Calculated properties

According to PET-OMat-S (machine-learned potential), a (001)-oriented C54 TiSi₂ surface (Fddd) (4.2 Å film) has a surface energy σ of 1.63 J m-2. According to PBEsol, the (100) surface of Ni2GeSi (Pmn21) (10.1 Å film) has an electron work function of 4.79 eV. At the PET-MAD-S 1.6+D3(BJ) (machine-learned potential) level, a 2D slab of ordered MoS₁.₅Te₀.₅ (P2₁/m) (1 layer) shows a cleavage energy of 0.41 J m-2. According to LDA, a (110)-oriented B3 ZnO surface (8.0 Å film) has an EA of 5.05 eV. In the lab, ZnO (wurtzite, P63mc) shows an electron affinity of 4.57 eV (298 K). At the HSE06 level, InGa2As3 (I-4m2) shows a computed bandgap energy of 0.58 eV. At the LDA (VWN) level, a (110)-oriented L10 FePt surface (7.6 Å film) shows a computed bandgap energy of 0.00 eV. At the LDA level, Pb at the Ga position (PbGa) in GaAlNP (P3m1) (1 in 9) (remark: doubtful: it includes the strain energy of another functional's geometry) shows an energy of substitution of 1.41 eV. According to LDA, a (112̄0)-oriented ordered Ga₀.₅Al₀.₅P surface (P3m1) (7.8 Å film) has an EA of 4.19 eV. According to PBEsol, a neutral Si vacancy (VSi) (next to 9 Si, 2 Ti and 3 Zr) in ordered Zr₀.₅Ti₀.₅Si₂ (F222) (36-atom cell) has a mean outward displacement of first-shell atoms from the defect site of -0.010 Å and a maximum host-atom displacement of 0.098 Å. At the PBE level, Zr₂GeSiO₈ (I4̄) shows a computed bandgap energy of 4.15 eV. According to r2SCAN, Sb at the Te position (SbTe) (site 4 of 4) in Mo₃ReTe₈ (Pmm2) (12.5% Sb) has a DOS near EF (about ±0.4 eV) of 0.460 states/eV per atom. At the PBE level, a 2D slab of ordered MoSe₁.₂₅S₀.₇₅ (remark: doubtful) shows an EA of 3.74 eV. According to MACE-MPA-0 (machine-learned potential), quaternary Heusler RuFeCoSi has an average volume per atom of 12.2 Å³/atom. According to PET-OMat-S (machine-learned potential), FeNi₃ (Fm3̄m) has an average volume per atom of 11.1 Å³/atom. In the lab, FeNi3 (Pm-3m) shows a volume of 11.14 Å³/atom (diffraction). According to SevenNet-0 (machine-learned potential), Sc₂GeSiO₇ (Cm) has a Hill-averaged shear modulus GH of 57.34 GPa, a Hill Young's modulus EH of 151.7 GPa, a Γ-point frequency of the computational cell's topmost phonon branch of 1040 cm⁻¹, a νH of 0.323, a polycrystalline longitudinal sound velocity of 7.694 km/s and a polycrystalline transverse sound velocity of 3.935 km/s. At the PET-OMAD-S (machine-learned potential) level, In₂AlP₂As (P3m1) shows an average volume per atom of 24.5 Å³/atom. According to MACE-MPA-0 (machine-learned potential), a (001)-oriented CoNiAl₂ surface (P2₁) (4.6 Å film) has a surface energy σ of 1.88 J m-2. According to MACE-MPA-0 (machine-learned potential), the (0001) surface of Rh2O3 (R-3c) (18.7 Å film) has a surface energy σ of 0.80 J m-2. According to PBEsol, the (0001) surface of Sc2O3 (P-3m1) (5.5 Å film) has a surface energy σ of 0.61 J m-2. At the PBEsol level, a neutral Mo-on-W antisite defect (MoW) (site 1 of 3) in W₃MoGeSi₇ (Cm) (36-atom cell) shows a DOS near EF (about ±0.4 eV) of 0.139 states/eV per atom. At the PBE level, MnP-type NiSi shows a DOS near EF (about ±0.2 eV) of 0.245 states/eV per atom. At the LDA level, In2AlSb3 (I-4m2) shows a computed gap between the highest occupied and lowest unoccupied levels of 0.000 eV and a computed largest energy gap near the Fermi level of 0.289 eV. According to PBEsol, a 2D slab of WS₂ has an EA of 3.94 eV. According to r²SCAN+rVV10, LiRh₂As (Fm3̄m) has a computed bandgap energy of 0.00 eV.